DFT results

When InGaAlP3 (P3m1) is calculated with PET-OMat-S (machine-learned potential), the average volume per atom is 22.6 Å³/atom.
When TiVMnFe (No. 99) is calculated with PBEsol, the average volume per atom is 11.9 Å³/atom.
When CuAg3In4S8 (No. 6) is calculated with PBEsol, the average volume per atom is 23.1 Å³/atom.
When TiSn2Si3O12 (No. 3) is calculated with PBEsol, the average volume per atom is 15.1 Å³/atom.
When tetragonal WB is calculated with PET-OMat-S (machine-learned potential), the average volume per atom is 10.5 Å³/atom. Experiment gives it a volume of 10.27 Å³/atom (diffraction).
We ran PBE+D3(BJ) on ordered HfSe1.5S0.5 (No. 164) and found that its average volume per atom is 23.6 Å³/atom.
When SbAs (No. 160) is calculated with PBEsol, the average volume per atom is 24.8 Å³/atom. As measured, SbAs (R-3m) has a volume of 25.35 Å³/atom (diffraction).
When chalcopyrite CdGeAs2 (No. 122) is calculated with r²SCAN, the average volume per atom is 25.3 Å³/atom.
We ran r²SCAN on Al2Ga2P3As (No. 38) and found that its average volume per atom is 21.1 Å³/atom.
We ran PBEsol on MgCo2S4 (Fd-3m) and found that its average volume per atom is 16.1 Å³/atom.
When cubic perovskite YAlO3 (No. 221) is calculated with PBEsol, the average volume per atom is 10.0 Å³/atom. Measurements on YAlO3 (P63/mmc) find a volume of 12.34 Å³/atom (diffraction).
We ran PBE+D3(BJ) on GaS (No. 166) and found that its average volume per atom is 21.8 Å³/atom. In the lab, GaS (P63/mmc) shows a volume of 21.57 Å³/atom (diffraction).
We ran PET-OMAD-S (machine-learned potential) on Hf2ZrCN2 (No. 42) and found that its average volume per atom is 11.8 Å³/atom.
When In3SbAs2 (No. 36) is calculated with BLYP+D3(BJ), the average volume per atom is 31.1 Å³/atom.
We ran PBE on LuGaO3 (No. 161) and found that its average volume per atom is 11.8 Å³/atom.
When NbCr2Ga (No. 40) is calculated with PET-OMat-S (machine-learned potential), the average volume per atom is 14.0 Å³/atom.
We ran PET-OMAD-S (machine-learned potential) on Tl4InGa3Se8 (No. 111) and found that its average volume per atom is 25.8 Å³/atom.
We ran MACE-MPA-0 (machine-learned potential) on Ag3Cu2Cl5 (No. 12) and found that its average volume per atom is 24.5 Å³/atom.
We ran r²SCAN on GaAl2As2P (P3m1) and found that its average volume per atom is 22.0 Å³/atom.
When CrNbSe4 (No. 31) is calculated with rev-vdW-DF2, the average volume per atom is 21.4 Å³/atom.
When Al3Cu (No. 221) is calculated with EAM (force field), the average volume per atom is 13.7 Å³/atom.
We ran EAM (force field) on CuZr2 (No. 139) and found that its average volume per atom is 19.8 Å³/atom. Measurements on it find a volume of 19.33 Å³/atom (diffraction).
We ran PET-OMat-S (machine-learned potential) on ordered Ge0.5Sn2.5N4 (No. 6) and found that its average volume per atom is 16.1 Å³/atom.
We ran PBEsol on Mg2SnGeO6 (No. 146) and found that its average volume per atom is 10.4 Å³/atom.